Calculated properties

Calculations on a neutral Se-on-W antisite (next to 6 Se) in W2Se3Te (P3m1) (24-atom cell, from the pure elements) with LDA (remark: doubtful: it includes the strain energy of another functional's geometry) yield a defect formation energy of 4.49 eV.

Calculations on a vanadium-for-Ti substitution in YTiSi (yttrium titanium silicide) (No. 129) (25% V substitution) with LAK yield a density of states within about 0.4 eV of the Fermi level of 0.872 states/eV per atom.

With r2SCAN+rVV10, we obtain for the (001) face of Si (film thickness: 6.8 Å, termination: H) an electron affinity of 3.57 eV.

In experiments on Fe (Im-3m), the volume is 11.70 Å³/atom (8 K, diffraction). Calculations on Fe (No. 225) with r2SCAN (remark: doubtful) yield a volume of 9.9 Å³ per atom.

Calculations on Ta3Ge4Si2 (C222) with PBEsol yield a lattice constant a of 4.889 Å, a lattice constant b of 8.460 Å, a lattice constant c of 6.680 Å, a density of 10.69 g/cm³, a mean distance to the nearest neighbour of 2.603 Å and a shortest distance between two atoms of 2.592 Å.

Calculations on a (10-10) film of CrFe2 (about 10 Å thick ({211} on the underlying cubic axes), with Mn for the outermost Fe) with PBEsol (remark: doubtful) yield a density of states within about 0.2 eV of the Fermi level of 1.029 states/eV per atom, a spin polarisation near the Fermi level of 20.08 % and a largest spin moment on one atom of 2.508 μB.

Calculations on the (110) surface of Sc4InN5 (I4/mmm) (6.8 Å film) with PBEsol yield an electron affinity of 2.93 eV.

With PBEsol, we obtain for the (0001) face of ilmenite-type NiTiO3 (18.4 Å thick film) an ionization potential of 6.83 eV.

Calculations on KO4Br (No. 88) with HSE06@PBE yield a calculated band gap of 5.10 eV.

Calculations on Be3La2As4 (beryllium lanthanum arsenide) (No. 187) with HSE06 yield a calculated band gap of 0.00 eV.

Calculations on a two-dimensional crystal of SnBiSbS4 with PBE yield a lattice constant a of 4.020 Å and a height between the outermost atoms of 9.979 Å.

With r2SCAN, we obtain for a Si_Ga center in A15 Mo3Ga (1 out of 8) a lattice constant a of 4.938 Å, a mean distance from the doped site to its 12 nearest neighbours of 2.742 Å and a change in volume per atom of -0.434 %.

With PBE, we obtain for the (110) face of PtNi3 intermetallic (No. 12) (8.8 Å thick film) a work function of 5.06 eV.

With PBEsol, we obtain for TaNbSi2C4 (No. 156) a lattice constant a of 3.187 Å and a lattice constant c of 11.05 Å.

In experiments on bulk TiSi2 (C49, Cmcm), the band gap is 0 eV (metallic, no gap). With optB88-vdW, we obtain for the (001) face of C49-TiSi2 (7.1 Å thick film) a calculated band gap of 0.00 eV.

Calculations on the (100) face of Pb5S4Te (No. 12) (12.4 Å thick film) with PBE yield a surface energy of 0.32 J/m².

Calculations on the (010) surface of NaNO2 (Imm2) (8.1 Å film) with LAK (remark: doubtful: it includes the strain energy of another functional's geometry) yield a surface energy of 0.52 J/m².

With PW91, we obtain for SnGe4C (No. 156) a density of states within about 0.2 eV of the Fermi level of 0.187 states/eV per atom.

With PBE, we obtain for a neutral Se_Te center in Cr2SeTe (No. 164) (32-site supercell, all Δμ = 0 relative to the elemental phases) a defect formation energy of -0.56 eV.

Calculations on a neutral V_C center (site 2 of 3) in Hf2Ti4C3N3 (No. 5) (supercell of 36 atoms) with r2SCAN yield a mean outward shift of the defect site's first shell of neighbours of 0.109 Å and a largest shift of a host atom of 0.140 Å.

Calculations on Ga2AsBr (No. 31) with rev-vdW-DF2 yield a volume of 29.3 Å³ per atom.

When Cr (Im-3m) is measured, the mean surface energy is 2.3 J/m² (solid-vapor, at the melting point). With PET-MAD-S 1.6 (machine-learned potential), we obtain for the (111) face of α-Cr (11.4 Å thick film) a surface energy of 3.87 J/m².

With PBEsol, we obtain for GaAl5N6 (gallium aluminum nitride) (No. 157) a mean electronic relative permittivity of 4.743 and a long-wavelength refractive index (mean over directions) of 2.178.

With PBE0+D3(BJ)-ATM, we obtain for VHf2NbO8 (vanadium hafnium niobium oxide) (No. 82) a net moment of 0.17 μB per atom.